Computed values

| Formula | Space group | System | Method | Remark | Result | experimental value |
|---|---|---|---|---|---|---|
| SrAg2SiTe4 | I222, #23 | - | PET-MAD-S 1.6 (machine-learned potential) | - | volume per atom 30.5 Å^3/atom | - |
| Ti2N2S | Cmc21 | +1% uniaxial strain along [001] | PBEsol | - | lowest zone-center optical phonon frequency (negative if imaginary) 63.70 cm-1; mean clamped-ion dielectric constant 8.015; long-wavelength refractive index n∞ averaged over polarisation directions 2.831 | - |
| LaGaO3 | Imma | - | rMGGAC | - | computed lowest direct bandgap 4.719 eV | LaGaO3 (orthorhombic perovskite, Pnma): band gap 4.4 eV |
| YZr8 | P6/mmm, #191 | - | HSE06 | - | density of states N(E) averaged over approximately EF ± 0.2 eV 0.483 states/eV per atom | - |
| stannite-type copper zinc germanium selenide | - | +1% uniaxial strain along [110] | HISS+SOC | - | volume per atom 21.9 Å^3/atom | unstrained Cu2ZnGeSe4 (I-42m): volume 21.73 Å³/atom (diffraction) |
| silver tetracyanoborate | P-43m, #215 | +1.6% uniaxial strain along [001] | HSE06 | - | computed band gap Eg 6.05 eV | - |
| CuAg2N | C2/m | - | PBEsol+DMFT | - | computed band gap Eg 0.00 eV | - |
| C6Cl2N2S4 | P21/c | - | r²SCAN+D3(BJ)-ATM | - | volume per atom 16.8 Å^3/atom | volume 16.90 Å³/atom (293 K, diffraction) |
| C10H8N2S2 | P21/c, #14 | at 1.5 GPa | PET-OMat-S+D3(BJ) (machine-learned potential) | - | volume per atom 9.5 Å^3/atom | C10H8N2S2 (P21/c) at ambient pressure: volume 10.94 Å³/atom (153 K, diffraction) |
| CrFCl2 | Immm, #71 | - | HSE12 | - | maximum local spin moment 2.938 Bohr magnetons | - |
| CuGa2PS2 | I-4m2, #119 | - | PET-MAD-S 1.6 (machine-learned potential) | without LO-TO splitting | highest Γ-point phonon frequency 372 cm-1 | - |
| BiSbP2Te6 | Cm, #8 | - | r²SCAN+D3(BJ) | - | volume per atom 30.9 Å^3/atom | - |